Ni₅Cd intermetallic (P4/mmm)
functional: PET-OMat-S (machine-learned potential)
remark: without LO-TO splitting
highest Γ-point phonon frequency: 260 cm^-1

HfNi₂P₂ (hafnium nickel phosphide) (I4/mmm)
functional: BEEF-vdW
remark: without LO-TO splitting
highest Γ-point phonon frequency: 465 cm^-1

L12 Co₃Ti (Pm3̄m), (001) biaxial strain, ε = -1.5%
functional: r2SCAN
remark: doubtful; without LO-TO splitting
highest Γ-point phonon frequency: 311 cm^-1

monoclinic P₂W, uniaxial [100] strain of -3%
functional: PET-MAD-S 1.6 (machine-learned potential)
remark: without LO-TO splitting
highest Γ-point phonon frequency: 468 cm^-1
measured: unstrained P2W (C2/m): highest zone-centre phonon = 508 cm⁻¹ (single crystal, Raman scattering)

CsAuS (cesium gold sulfide) (Cmcm)
functional: PBEsol
remark: without LO-TO splitting
highest Γ-point phonon frequency: 330 cm^-1

PdAu7 (Fm-3m)
functional: PET-OMAD-S (machine-learned potential)
remark: without LO-TO splitting
highest Γ-point phonon frequency: 165 cm^-1

Y₂Se₃ (yttrium selenide) (P2₁/m)
functional: PBEsol
remark: without LO-TO splitting
highest Γ-point phonon frequency: 227 cm^-1

O₃Te (R3̄c), pressure: 8 GPa
functional: r2SCAN
remark: without LO-TO splitting
highest Γ-point phonon frequency: 890 cm^-1

CoNiZn2 (P4/mmm)
functional: HSE06
remark: without LO-TO splitting
highest Γ-point phonon frequency: 244 cm^-1

BBaFMgO₃ (P6̄)
functional: r2SCAN
remark: without LO-TO splitting
highest Γ-point phonon frequency: 1244 cm^-1

4H-CSi
functional: LDA
remark: without LO-TO splitting
highest Γ-point phonon frequency: 918 cm^-1
measured: CSi (3-layer polytype, F-43m): highest zone-centre phonon = 795 cm⁻¹ (Raman)

Ga4As3Bi (Amm2)
functional: r2SCAN
remark: without LO-TO splitting
highest Γ-point phonon frequency: 256 cm^-1

Ca₂AgCuP₂ (calcium silver copper phosphide) (P6̄m2)
functional: PBEsol
remark: without LO-TO splitting
highest Γ-point phonon frequency: 323 cm^-1

CaCuGeSi₂ (I4mm)
functional: PBEsol
remark: without LO-TO splitting
highest Γ-point phonon frequency: 315 cm^-1

In₂O₃ (indium oxide) (C2/m)
functional: r2SCAN
remark: without LO-TO splitting
highest Γ-point phonon frequency: 646 cm^-1
measured: In2O3 (Ia-3): highest zone-centre phonon = 636 cm⁻¹ (at 10 K, by Raman spectroscopy, on a single crystal)

FrRb₂Ag₃As₂ (francium rubidium silver arsenide) (R3̄m)
functional: HSE06
remark: without LO-TO splitting
highest Γ-point phonon frequency: 227 cm^-1

TiS₂ (titanium sulfide) (P4₂/mnm), pressure: 2 GPa
functional: LDA
remark: without LO-TO splitting
highest Γ-point phonon frequency: 434 cm^-1

AlIn₂La₃Y₃Zn₃ (Imm2)
functional: r2SCAN
remark: without LO-TO splitting
highest Γ-point phonon frequency: 235 cm^-1

YRhPtZn intermetallic (F4̄3m)
functional: SevenNet-0 (machine-learned potential)
remark: without LO-TO splitting
highest Γ-point phonon frequency: 152 cm^-1

A-type La₂O₃, (101̄0) biaxial strain, ε = +0.8%
functional: PBEsol
remark: without LO-TO splitting
highest Γ-point phonon frequency: 436 cm^-1
measured: unstrained La2O3 (P-3m1): highest zone-centre phonon = 408 cm⁻¹ (single crystal, Raman spectroscopy)

Ca₂S₃SeZn₂ (C2)
functional: PBEsol
remark: without LO-TO splitting
highest Γ-point phonon frequency: 334 cm^-1

ScAlWO₆ (scandium aluminum tungsten oxide) (P3̄1c)
functional: PBEsol
remark: without LO-TO splitting
highest Γ-point phonon frequency: 812 cm^-1

B8 MgTe, +1.5% biaxial (0001) strain at constant perpendicular cell length
functional: r2SCAN
remark: without LO-TO splitting
highest Γ-point phonon frequency: 301 cm^-1

RuRhPt₄Al₆ intermetallic (I4/mmm)
functional: PBEsol
remark: without LO-TO splitting
highest Γ-point phonon frequency: 372 cm^-1